Calculated properties

We ran r2SCAN meta-GGA on In1 Mn1 Ni2 (space group Fm3̄m, No. 225) and found that its density of electronic states g(E) within roughly 0.4 eV on either side of the Fermi level is 0.583 states/eV per atom, its degree of spin polarisation around EF is -38.36 % and its maximum site-projected spin moment is 3.915 μB. In experiments on it, the ordered moment is 3.7 μB (for Mn, 15 K, XMCD).
When a N-for-O substitution (next to 3 Ir) in Ir3 O8 W1 (space group R3̄, No. 148) (12.5% N substitution) is calculated with DFT (PBEsol), the density of electronic states g(E) within roughly 0.4 eV on either side of the Fermi level is 0.258 states/eV per atom.
We ran DFT (PBE) on η2-AlCu and found that its density of electronic states g(E) within roughly 0.4 eV on either side of the Fermi level is 0.222 states/eV per atom.
When an As-for-Ge substitution (next to 3 Co and 6 Ti) in Co3 Ge2 Si1 Ti3 (space group P3, No. 143) (1-in-6 replacement) is calculated with DFT (PBEsol), the density of electronic states g(E) within roughly 0.4 eV on either side of the Fermi level is 0.767 states/eV per atom.
We ran DFT (PBE) on a neutral Ta vacancy in Ru2 Ta1 Ti1 (space group P4/mmm, No. 123) (32 atoms/cell) and found that its density of electronic states g(E) within roughly 0.4 eV on either side of the Fermi level is 0.485 states/eV per atom.
When Ga3 Zr1 (space group I4/mmm, No. 139) is calculated with RPBE, the density of electronic states g(E) within roughly 0.4 eV on either side of the Fermi level is 0.311 states/eV per atom.
We ran r2SCAN meta-GGA on B2 MgAg (space group Pm3̄m, No. 221) and found that its density of electronic states g(E) within roughly 0.4 eV on either side of the Fermi level is 0.269 states/eV per atom.
When Ba3 O9 Ru2 Zr1 (space group P6₃/mmc, No. 194) is calculated with DFT (PBEsol), the density of electronic states g(E) within roughly 0.4 eV on either side of the Fermi level is 0.449 states/eV per atom.